First-principles data

beta-NiZn (space group Pm-3m) was studied in PBEsol (remark: without LO-TO splitting), where its highest zone-center phonon equals 253 cm-1. CuGeO₂ (space group P4/nmm) was studied in rev-vdW-DF2, where its volume equals 13 Å³/atom. Within TPSS, a free-standing 2D crystal of As₄Se₄BrClI₂ (uniaxially strained by +1.5% along a shortest lattice vector) (remark: doubtful: the k-points may have missed a band edge, or a crossing of bands) is found to have an electron affinity of 4.1 eV. Rb₃Ge₃Br₂ClI₆ (space group Cm) (+1.5% biaxial strain parallel to (001)) was studied in MACE-MPA-0+D3(BJ) (machine-learned potential), where its volume equals 40 Å³/atom. Within r²SCAN, Ag2PbGeS4 (space group C2/m) (remark: doubtful: it includes the strain energy of another functional's geometry) is found to have a formation energy of -0.2 eV/atom. As measured, Ag2PbGeS4 (phase not stated) has a formation enthalpy of -303.6 kJ/mol (298 K, saturated solid solution based on the compound, extrapolated from 240-290 C, EMF). Within PBEsol, Hf₄ZrN₅ (space group R3̄m) (+3% biaxial strain parallel to (010)) is found to have a lattice constant c of 40.19 Å, a density of 12.24 g/cm³, a mean distance to the nearest neighbour of 2.252 Å, a shortest distance from Hf to its first shell of neighbours of 2.227 Å, a longest distance from Hf to its first shell of neighbours of 2.323 Å and a strain normal to the (010) plane of -1.947 %. Within PBEsol, BaSrTi₂O₆ (space group Fm3̄m) (+1.5% [111] uniaxial strain) is found to have a computed band gap of 1.8 eV. Experimentally, Ba0.5Sr0.5TiO3 (alloy, Pm-3m) has an optical gap of 3.96 eV (film). CsCl-type CsBr (space group Pm3̄m) was studied in HSE06@PBE, where its computed smallest direct gap equals 5.362 eV. Experimentally, it has a band gap of 7.3 eV (CsCl type, mostly low-temperature values). CuGaOSe (space group R3m) (at p = 6 GPa) was studied in WC, where its volume equals 15 Å³/atom. A sheet of As2Sb2S3Te3 was studied in PBEsol, where its ionization potential equals 4.8 eV. filled skutterudite GdFe₄As₁₂ was studied in PBE+U, where its formation energy equals -0.4 eV/atom. α-MoGe₂ (-1.5% biaxial strain parallel to (001)) was studied in PBEsol, where its density of states within about 0.4 eV of the Fermi level equals 0.145 states/eV per atom, its energy relative to the unstrained cell equals 8.472 meV/atom and its mean in-plane stress, positive in tension equals -5.815 GPa. B2 NiAl was studied in PBE, where its volume equals 12 Å³/atom. In the lab, it shows a volume of 11.96 Å³/atom (diffraction). BaFeCrF7 (space group C2/c) was studied in PBE+U, where its magnetic moment equals 0.0 μB/atom. Within PBE+D3(BJ), ZrSnS₄ (space group P3m1) is found to have a formation energy of -1.1 eV/atom. HfZrO₄ (space group P4̄m2) was studied in vdW-DF (remark: doubtful), where its hole mass (harmonic mean over directions) equals 1.206 m_e. Within PBEsol, TiNbRu₂ (space group P4/mmm) (uniaxial strain ∥ [110]: -2.25%, transverse dimensions constant) (remark: without LO-TO splitting) is found to have a highest zone-center phonon of 307 cm-1. Within PBE, D022 TiAl₃ (space group I4/mmm) (-2.4% [110] uniaxial strain) (remark: without LO-TO splitting) is found to have a highest zone-center phonon of 377 cm-1. Within revPBE, Mg₄CdS₅ (space group I4̄m2) is found to have a computed smallest direct gap of 2.882 eV. hcp Cu ((0001) in-plane biaxial strain of +1.6%, no out-of-plane cell relaxation) was studied in SevenNet-0 (machine-learned potential) (remark: without LO-TO splitting), where its highest zone-center phonon equals 227 cm-1. Al4SbPAs2 (space group Pm) (-3% biaxial strain in the (001) plane) was studied in PBEsol, where its energy relative to the unstrained cell equals 21.14 meV/atom and its mean in-plane stress, positive in tension equals -4.882 GPa. SbB₅N₆ (space group P3m1) was studied in r2SCAN+D3(BJ)-ATM+SOC, where its density of states within about 0.4 eV of the Fermi level equals 0.039 states/eV per atom. Within HSE06@PBE, Mg2AlGa3O8 (space group R-3m) is found to have a computed smallest direct gap of 5.240 eV. Within PBEsol, RhCo₄Al₇ (space group Pmmm) (remark: doubtful: it includes the strain energy of another functional's geometry) is found to have a formation energy of -0.3 eV/atom.